Computed values

Q: What does PET-OMAD-S (machine-learned potential) give for TiO2 in P3221, trigonal (-1.2% (11-20) biaxial strain)?
A: The ΔE vs. the undeformed cell is 1.447 meV/atom and the ⟨σ∥⟩ (tension positive) is -0.600 GPa.

Q: What does PBE+D3(BJ) give for 1T-TiTe2 in P-3m1, trigonal?
A: The volume per atom is 25.1 Å3/atom.
As measured, it has a volume of 26.76 Å³/atom (diffraction).